1. CdMnTe2 (Cm), +1.5% biaxial strain in the (001) plane: DFT (PBE) largest on-site spin moment 4.183 μ_B, hole effective mass mh* harmonically averaged over directions 0.320 m₀, strain energy 3.226 meV per atom, direction-averaged in-plane stress σip (positive for tension) 0.995 GPa
2. Cr₂IBr₅, two-dimensional crystal, -1% biaxial strain in its plane: DFT (PBE) largest on-site spin moment 2.892 μ_B
3. GdOBr (gadolinium oxybromide) (P4/nmm, No. 129), -3% biaxial strain in the (001) plane, other dimensions held: TPSS largest on-site spin moment 6.693 μ_B
4. CuAlCr₄S₈ (F4̄3m, No. 216): PW91 largest on-site spin moment 2.685 μ_B [experiment: ordered moment = 2.2 μB (for Cr, 2 K, powder neutron diffraction)]